First-principles data

Compound & Space group & Theory & Calculated band gap [eV] & measured \\
\hline
M'-YTaO4 & P2/c & HSE06@PBE & 5.96 & optical gap 5.1 eV (at an unstated temperature, from absorption and luminescence, on a powder) \\